Calculated properties

compound; symmetry; system; theory; result; lab value
LaNi4Al; P-6m2; In substituting for Al, 1 in 6; PBEsol; DOS within ~0.4 eV of EF 0.676 states/eV per atom; -
monoclinic Ta3Nb3C4N2; Pm; -; PBE; DOS within ~0.4 eV of EF 0.438 states/eV per atom; -
rock-salt SnSe; Fm-3m; (110) surface, 12.6 Å film; PBEsol; electron affinity χ 4.09 eV; SnSe (orthorhombic (GeS-type, Pnma)): electron affinity 4.03 eV ((100) face, photoemission plus optical absorption)
cubic Al4Sb3As; P-43m; -; PET-OMAD-S (machine-learned potential); heat of formation -0.18 eV per atom; -
orthorhombic HfZrO4; Pmmn; (100) surface plane, film thickness 3.6 Å; PBE; ionisation energy 6.33 eV; -
rhombohedral BeGePAs; R3m; neutral arsenic-on-germanium antisite (As_Ge), 28-site supercell, all Δμ = 0 relative to the elemental phases; PBEsol; energy of formation 1.01 eV; -
C49 ZrSi2; -; neutral vacant zirconium site (Va_Zr), 30-site supercell, μ_Si at the Si-rich limit; PBE; energy of formation 1.69 eV; -
orthorhombic MgZnGeO4; Imma; -; PBE; "Voigt–Reuss–Hill shear modulus 79.92 GPa; modulus of elasticity (Hill average) 206.0 GPa; Poisson's ratio (Hill) 0.289; vL (polycrystal) 7.285 km s⁻¹; transverse wave speed cT in a polycrystalline solid 3.970 km s⁻¹; θD from elastic constants 600.4 K"; -
wurtzite InN; -; (11-20) surface plane, film thickness 7.1 Å; PBE; electron affinity χ 4.78 eV; InN (P63mc): electron affinity 5.8 eV (approximate)
cubic Si4Ge3C; P-43m; neutral carbon-on-silicon antisite (C_Si), 32-site supercell, all Δμ = 0 relative to the elemental phases; MACE-MPA-0 (machine-learned potential); energy of formation 1.96 eV; -
NbC; F-43m; Ga substituting for Nb, 1 in 16; PET-OMAD-S (machine-learned potential); energy of substitution 1.70 eV; -
orthorhombic MnAs; Pnma; (100) surface plane, film thickness 10.8 Å; PBEsol; specific surface energy 2.01 J m⁻²; -
BaCd2P2; P-3m1; (11-20) surface, 4.5 Å film; PET-OMAD-S (machine-learned potential); specific surface energy 0.63 J m⁻²; -
orthorhombic NiGe; -; -; LDA; DOS within ~0.2 eV of EF 0.276 states/eV per atom; -
rock-salt LaSb; -; (110) surface plane, film thickness 6.8 Å; PBEsol; vacuum work function 3.53 eV; -
hexagonal Gd2O3; P-3m1; (0001) surface, 5.8 Å film; HSE06+D3(BJ); magnetic moment per atom 2.80 μB/atom; -
hexagonal-diamond Ge; -; (10-10) surface plane, 10.4 Å slab, dangling bonds saturated with H; PBEsol; surface energy referenced to the bulk and molecular H2 0.331 J m⁻²; -
orthorhombic Ga3P2As; Imm2; (010) surface plane, film thickness 17.5 Å; HSE06@PBE; calculated band gap Eg 1.50 eV; -
orthorhombic HfO2; Pca21; -; r2SCAN; mean atomic volume 11.0 Å3/atom; HfO2 (P21/c): volume 11.53 Å³/atom (diffraction)
hexagonal NiFe; P-6m2; -; PBEsol; heat of formation 0.01 eV per atom; -
InS; P63/mmc; sheet, 2 layers; LDA; harmonic average of the effective mass of holes over crystal directions 3.614 m₀; -
rhombohedral InAlPSb; R3m; -; WC; calculated HOMO-LUMO energy gap ΔEHL 0.016 eV; -
triclinic Be2ZnCd3Te6; P1; -; PBEsol; "harmonic average of the effective mass of holes over crystal directions 0.233 m₀; Voigt–Reuss–Hill shear modulus 21.22 GPa; modulus of elasticity (Hill average) 55.44 GPa; max. Γ phonon freq. (computed cell) 457.2 cm-1; ΔE_mix vs. Imm2 BeZn2Te3 and Imm2 BeCd2Te3 4.015 meV/atom; Poisson's ratio (Hill) 0.306"; -
rhombohedral BiSbTe3; R3m; freestanding sheet, 2-layer slab; PBE+D3(BJ); calculated minimum direct band gap 0.483 eV; -